Computed values

Compound & Symmetry & System & Functional & Volume [Å³/atom] & lab value \\
\hline
PrNiGe & I41md, tetragonal & - & DFT (PBE) & 20.8 & - \\
Li2CuMn3N3 & Pmmn & - & r2SCAN meta-GGA & 11.0 & - \\
V5F12 & P-1, triclinic & - & r2SCAN+rVV10 & 12.2 & - \\
Y2FeRuO7 & Imma, orthorhombic & - & r2SCAN+U & 11.8 & - \\
Na6Hg5O8 & C2/m & - & r2SCAN meta-GGA & 16.0 & - \\
Rb2K4O3 & P-3m1, trigonal & - & r2SCAN meta-GGA & 22.9 & - \\
Nd2Zn17 & R-3m, rhombohedral & - & r2SCAN meta-GGA & 15.9 & volume 16.47 Å³/atom (diffraction) \\
NaCa7 & Fm-3m, cubic & - & r2SCAN meta-GGA & 42.7 & - \\
Na2CrO4-type lithium cobalt phosphate & - & - & DFT (PBE) & 10.1 & LiCoPO4 (Pnma): volume 10.15 Å³/atom (298 K, diffraction) \\
Sc3NiCuSi & P21/m, monoclinic & - & r2SCAN meta-GGA & 17.6 & - \\
Pb2CdWO6 & Pmn21 & - & r2SCAN+rVV10 & 14.3 & - \\
TbAu2Al2 & P4/nmm, tetragonal & - & r2SCAN meta-GGA & 19.4 & - \\
Na7Li & P-6m2, hexagonal & - & r2SCAN meta-GGA & 35.6 & - \\
UGeTe & I4/mmm, tetragonal & - & r2SCAN+rVV10 & 25.1 & volume 24.73 Å³/atom (diffraction) \\
Na4HgIn2Ga & P-4m2, tetragonal & - & r2SCAN meta-GGA & 23.0 & - \\
K2PtIr2Te6 & R-3, rhombohedral & spin-restricted & r2SCAN+rVV10 & 30.1 & - \\
Zr2Co3Os & R-3m & - & r2SCAN meta-GGA & 14.8 & - \\
LiGe4P3 & Amm2 & - & r2SCAN meta-GGA & 20.9 & - \\
BaCo2(PO4)2 & P-3 & - & r2SCAN meta-GGA & 15.3 & volume 15.01 Å³/atom (diffraction) \\
Rb6C36ClF5 & Pm, monoclinic & spin-restricted & r2SCAN+rVV10 & 12.5 & - \\
ScGa(BO3)2 & R-3 & - & DFT (PBE) & 9.6 & - \\
Ta4AlC3 MAX phase & - & - & r2SCAN meta-GGA & 12.8 & volume 12.64 Å³/atom (293 K, diffraction) \\
LuYV2O8 & I-4m2, tetragonal & - & r2SCAN meta-GGA & 13.0 & - \\
SrRuSiO5 & C2/c, monoclinic & - & r2SCAN meta-GGA & 12.3 & - \\